Task: estimate the r²SCAN result for Y2SnSe (Cmcm) (elements: metals).
Answer: ΔE for the lowest-energy site swap of two unlike atoms 4.31 eV

Task: estimate the r²SCAN+rVV10 result for a neutral tellurium vacancy in tetragonal GaMg2AgTe4 (I-42m) (Te-rich conditions).
Answer: energy of formation 3.0 eV

Task: estimate the r²SCAN, against HSE06's band edges result for interstitial Si in Ga3AlO6 (P-1).
Answer: donor level below the CBM 0.40 eV and depth ΔE of the deepest defect level from the closer of Ec and Ev 1.19 eV

Task: estimate the r²SCAN+rVV10 result for tetragonal TiAg4S4 (I-42m).
Answer: theoretical Eg 1.1 eV

Task: estimate the r²SCAN result for monoclinic ZrNa2O3 (C2/m).
Answer: bulk modulus B 92 GPa

Q: What does r²SCAN give for rosiaite (PbSb2O6)?
A: The volume per atom is 15 Å³ per atom.
In experiments on it, the volume is 14.54 Å³/atom (diffraction).

Task: estimate the r²SCAN result for a copper interstitial in orthorhombic ordered TiGe1.5Si0.5 (Pmma).
Answer: interstitial copper binding energy -2.04 eV, ΔV on adding one Cu atom 16.7 Å3 and change in total cell magnetisation on addition of one copper atom 0.00 μB

Task: estimate the r²SCAN result for a (221)-oriented surface of L12 Rh3Ti.
Answer: specific surface energy 2.5 J m⁻²

Q: What does r²SCAN give for orthorhombic CaTlBr3 (Cmcm)?
A: The E_form is -1.8 eV atom⁻¹.

Q: What does r²SCAN+rVV10 give for monoclinic Sn5BF13 (P21/c)?
A: The theoretical Eg is 4.2 eV.

Q: What does r²SCAN give for a neutral oxygen vacancy in cubic Ti3Mn2O8 (P4332)?
A: The net moment change per monovacancy (ΔM_vac) is 0.00 μB.

Task: estimate the r²SCAN result for V5Si2B (I4/mcm).
Answer: mass density 5.61 g/cm³, energy relative to competing phases 61 meV per atom, energy of cohesion 5.49 eV atom⁻¹ and N(EF) 0.60 per eV per atom

Task: estimate the r²SCAN result for rhombohedral Dy3S2 (R-3m).
Answer: E_form -1.8 eV atom⁻¹

Q: What does GW (G₀W₀@r²SCAN) give for monoclinic NdK3As2S8 (C2/c) (start: r²SCAN) (remark: 4f levels left out)?
A: The theoretical Eg is 3.6 eV.

Task: estimate the r²SCAN+rVV10 result for a (121)-oriented surface of orthorhombic Bi4In4Ba3 (Immm).
Answer: specific surface energy 0.5 J m⁻²

Task: estimate the r²SCAN result for tetragonal Pd2LaSi2 (I4/mmm).
Answer: bulk modulus B 128 GPa

Q: What does r²SCAN give for triclinic Na4Ge2Te5 (P-1)?
A: The E_form is -0.7 eV atom⁻¹.

Q: What does r²SCAN give for tetragonal BiNi2ZrSc4 (I4/mcm)?
A: The mass density is 6.04 g/cm³, the energy relative to competing phases is 50 meV per atom, the energy of cohesion is 4.62 eV atom⁻¹ and the N(EF) is 0.77 per eV per atom.

Q: What does r²SCAN give for a (100)-oriented surface of orthorhombic In2Mg3Ge3 (Pnma)?
A: The WF is 3.9 eV.

Task: estimate the r²SCAN result for the (113) surface of MgPd5Sb (P4/mmm).
Answer: WF 4.7 eV

Task: estimate the HSE06 result for Ca2ZnO3 (Cmc21).
Answer: volume per atom 15 Å³ per atom

Q: What does HSE06 give for tetragonal BeCdTe2 (I-42d)?
A: The theoretical Eg^dir is 2.72 eV and the theoretical band gap in the presence of spin-orbit coupling is 2.42 eV.

Q: What does DD-r²SCANH with spin-orbit coupling give for orthorhombic SnHfO4 (Cmmm)?
A: The theoretical Eg is 5.2 eV.

Q: What does r²SCAN give for FeNiSb4 (P21/c)?
A: The magnetic moment is 0.0 μB per atom.